DFT results

As measured, unstrained Al2MgO4 (Fd-3m) has a volume of 9.45 Å³/atom (diffraction). normal spinel Al2MgO4 (ε_[110] = -1%, uniaxial) was studied in r2SCAN meta-GGA, where its atomic volume equals 9.4 Å3/atom.